Calculated properties

HSE06 predicts that a neutral Se vacancy in Tl₂SeCl₂Br₄ in I4/m (cell size N_atoms = 36) (remark: doubtful: the cell's symmetry or starting geometry may have kept it from a lower structure) has a calculated largest gap near E_F of 1.403 eV and a calculated HOMO-LUMO energy gap ΔE_HL of 1.403 eV.

HSE06 gives Sb at the Se position in TiSn₃S₆Se₂ in C2 (1/4 substitution) a calculated largest gap near E_F of 0.224 eV and a calculated HOMO-LUMO energy gap ΔE_HL of 0.000 eV.

DSH predicts that P at the Mg position in MgAl₂O₄ in Cmcm (25% P doping) has a calculated largest gap near E_F of 4.270 eV, a calculated HOMO-LUMO energy gap ΔE_HL of 4.270 eV, a net μ_spin per cell of 1 Bohr magnetons and a highest spin moment of any atom of 0.256 Bohr magnetons.

DD-PBE0 predicts that As at the Se position (site 3 of 7) in ordered In₀.₂₅Ga₀.₇₅Se₀.₈₇₅S₀.₁₂₅ in P3m1 (1/21 substitution) has a calculated largest gap near E_F of 0.701 eV, a calculated HOMO-LUMO energy gap ΔE_HL of 0.160 eV and a highest spin moment of any atom of 0.220 Bohr magnetons.

MS1 predicts that Ca at the Ga position (4-fold site) in beta-Ga₂O₃ in C2/m (1/12 substitution) has a calculated largest gap near E_F of 2.606 eV and a calculated HOMO-LUMO energy gap ΔE_HL of 0.000 eV. In experiments on undoped Ga2O3 (beta, monoclinic, C2/m), the band gap is 4.6 eV (powder, 300 K, diffuse reflectance).

r2SCANh predicts that α-GeTe has a calculated largest gap near E_F of 0.897 eV and a calculated HOMO-LUMO energy gap ΔE_HL of 0.897 eV. In experiments on it, the optical gap is 0.5 eV.

QSGW predicts that In substituting for Al (site 2 of 2) in Ga4Al4PAs7 in R3 (1 in 8) has a calculated largest gap near E_F of 0.598 eV and a calculated HOMO-LUMO energy gap ΔE_HL of 0.598 eV.

r²SCAN gives Co at the Mg position (site 1 of 2) in Mg₃V₂O₈ in Cmce (1/6 substitution) a calculated largest gap near E_F of 1.403 eV and a calculated HOMO-LUMO energy gap ΔE_HL of 1.403 eV. In the lab, undoped Mg3V2O8 (Cmce) shows an optical gap of 3.85 eV (fundamental absorption boundary, optical absorption).

GGA-PBEsol predicts that Te at the P position (next to 4 Al) in Al₃BP₂As₂ in Pmm2 (1/18 substitution) has a calculated largest gap near E_F of 0.564 eV and a calculated HOMO-LUMO energy gap ΔE_HL of 0.000 eV.

r²SCAN predicts that a neutral Cs-on-K antisite (site 1 of 2) in CsK₂YI₆ in R3 (cell size N_atoms = 30) has a calculated largest gap near E_F of 3.737 eV and a calculated HOMO-LUMO energy gap ΔE_HL of 3.737 eV.

HSE06 gives ordered ScTa₀.₅Nb₀.₅O₄ in C2 a calculated largest gap near E_F of 5.016 eV and a calculated HOMO-LUMO energy gap ΔE_HL of 5.016 eV.

HSE06 gives Cl at the O position (site 1 of 3) in Ba₂CuSi₂O₇ in P4̄2₁m (1/28 substitution) (remark: doubtful) a calculated largest gap near E_F of 2.363 eV.

PBEsol+D3 predicts that a neutral Li-on-Cd antisite in Li4CdP2 in R-3m (28-atom cell) has a calculated largest gap near E_F of 0.688 eV and a calculated HOMO-LUMO energy gap ΔE_HL of 0.000 eV.

BEEF-vdW gives Bi at the Mg position in chalcopyrite MgSiP₂ (1/16 substitution) a calculated largest gap near E_F of 0.749 eV and a calculated HOMO-LUMO energy gap ΔE_HL of 0.000 eV. Measurements on undoped MgSiP2 (chalcopyrite, I-42d) find a band gap of 2.03 eV (298 K, pseudodirect, E perpendicular to c, photoconductivity).

HSE06 gives Cl at the O position in anti-Ruddlesden–Popper Ca₄Bi₂O (1/5 substitution) a calculated largest gap near E_F of 1.533 eV and a calculated HOMO-LUMO energy gap ΔE_HL of 0.000 eV.

r2SCAN+D3(BJ) predicts that a neutral S vacancy (site 4 of 5) in ZrSn₃S₅Se₃ in P3m1 (cell size N_atoms = 36) has a calculated largest gap near E_F of 0.895 eV and a calculated HOMO-LUMO energy gap ΔE_HL of 0.895 eV.

DD-RSH-CAM predicts that Mo substituting for Zr in SrZrO3 in Pnma (12.5% Mo) (remark: doubtful) has a calculated largest gap near E_F of 3.332 eV.

HSE06 predicts that PbSnS2 in R3m has a calculated largest gap near E_F of 0.786 eV and a calculated HOMO-LUMO energy gap ΔE_HL of 0.786 eV. In the lab, PbSnS2 (Pnma) shows an optical gap of 1.05 eV.

HSE06 predicts that Re substituting for Ga in delafossite CuGaO2 in R-3m (7.69% Re) (remark: doubtful) has a calculated largest gap near E_F of 0.728 eV. When undoped CuGaO2 (R-3m) is measured, the band gap is 2.55 eV (powder, optical absorption).

vdW-DF3-opt1 gives beta-Ga2Se3 in Cc a calculated largest gap near E_F of 1.023 eV and a calculated HOMO-LUMO energy gap ΔE_HL of 1.023 eV. Experiment gives it a band gap of 1.98 eV (β, 300 K, electrical).

HSE06 predicts that a neutral interstitial He atom in CsInF₃ in R3̄ (cell size N_atoms = 30) has a calculated largest gap near E_F of 4.093 eV and a calculated HOMO-LUMO energy gap ΔE_HL of 4.093 eV.

optPBE-vdW predicts that Zr at the La position in Na₂LaBiTe₄ in P2/m (1/4 substitution) (remark: doubtful: the moment doesn't fit the electron count, so bands are partly filled on this k-mesh) has a calculated largest gap near E_F of 1.393 eV and a calculated HOMO-LUMO energy gap ΔE_HL of 0.000 eV.

r2SCAN0 predicts that H at the O position (site 3 of 4) in BaTeO₄ in P2₁/c (1/32 substitution) has a calculated largest gap near E_F of 3.018 eV, a calculated HOMO-LUMO energy gap ΔE_HL of 3.018 eV, a net μ_spin per cell of 1 Bohr magnetons and a highest spin moment of any atom of 0.193 Bohr magnetons.

PBE0 gives FeGe₁₁N₁₂O₆ in P1 a calculated largest gap near E_F of 2.073 eV, a calculated HOMO-LUMO energy gap ΔE_HL of 2.007 eV and a highest spin moment of any atom of 3.699 Bohr magnetons.

r2SCAN+D3(BJ)-ATM gives F substituting for O (4-fold site) in Ba2Sc2O5 in Cm (1 in 20) (remark: doubtful: the cell, or its vacuum, may be too small for this result) a calculated largest gap near E_F of 1.751 eV and a calculated HOMO-LUMO energy gap ΔE_HL of 0.814 eV.

r2SCAN+rVV10 predicts that 1T-SnSe₂ in P3̄m1 has a calculated largest gap near E_F of 0.900 eV and a calculated HOMO-LUMO energy gap ΔE_HL of 0.900 eV. Experimentally, it has a band gap of 1.02 eV.

r²SCAN predicts that a neutral I interstitial in KICl2 in R-3m (28-atom cell) has a calculated largest gap near E_F of 0.838 eV and a calculated HOMO-LUMO energy gap ΔE_HL of 0.838 eV.

HSE06 predicts that a neutral Al vacancy (site 2 of 5) in Al5As2Sb3 in Cm (70-atom cell) has a calculated largest gap near E_F of 1.470 eV and a calculated HOMO-LUMO energy gap ΔE_HL of 0.000 eV.

DD-RSH-CAM gives delafossite YCuO₂ in R3̄m a calculated largest gap near E_F of 4.964 eV and a calculated HOMO-LUMO energy gap ΔE_HL of 4.964 eV. In the lab, YCuO2 (phase not stated) shows an optical gap of 3.5 eV.

r2SCAN+SOC gives TiGeO4 in Pmmm a calculated largest gap near E_F of 1.975 eV and a calculated HOMO-LUMO energy gap ΔE_HL of 1.975 eV.

r2SCAN+D3(BJ) predicts that Hg at the In position (site 4 of 5) in ordered In₀.₈₇₅Ga₀.₁₂₅P₀.₇₅Sb₀.₂₅ in Cm (1/14 substitution) has a calculated largest gap near E_F of 0.531 eV and a calculated HOMO-LUMO energy gap ΔE_HL of 0.000 eV.

HSE06 predicts that anti-bixbyite Mg₃N₂ has a calculated largest gap near E_F of 2.790 eV and a calculated HOMO-LUMO energy gap ΔE_HL of 2.790 eV. In experiments on it, the band gap is 2.8 eV.